{"compound": "In2ZrBr6", "space_group": "P4/mnc", "method": "GGA-PBE", "volume [Å³ per atom]": 34.8}
{"compound": "TiVB4", "space_group": "P6/mmm", "method": "r²SCAN", "volume [Å³ per atom]": 8.1}
{"compound": "matlockite-type BaClF", "space_group": "P4/nmm", "experiment": "volume = 23.25 Å³/atom (diffraction)", "method": "r2SCAN+rVV10", "volume [Å³ per atom]": 22.9}
{"compound": "Cd(OH)2", "space_group": "Pna21", "experiment": "Cd(OH)2 (Cm): volume = 9.85 Å³/atom (diffraction)", "method": "r2SCAN+D3", "volume [Å³ per atom]": 9.9}
{"compound": "Co2ZnAl4", "space_group": "I4/mmm", "method": "r²SCAN", "volume [Å³ per atom]": 13.7}
{"compound": "CsBH4S4", "space_group": "Cc", "method": "r²SCAN", "volume [Å³ per atom]": 23.1}
{"compound": "Cu3Mn2O6", "space_group": "P-1", "method": "r2SCAN+rVV10", "volume [Å³ per atom]": 9.8}
{"compound": "AgTa2F12", "space_group": "P-1", "method": "GGA-PBE", "volume [Å³ per atom]": 17.9}
{"compound": "BaCaCl4", "space_group": "P212121", "method": "r2SCAN+rVV10", "volume [Å³ per atom]": 28.4}
{"compound": "LuTaN", "space_group": "P4/nmm", "method": "r²SCAN", "volume [Å³ per atom]": 15.4}
{"compound": "KLi6AsS2", "space_group": "R-3m", "method": "r²SCAN", "volume [Å³ per atom]": 16.7}
{"compound": "PrBeSi", "space_group": "P63/mmc", "method": "GGA-PBE", "volume [Å³ per atom]": 19.6}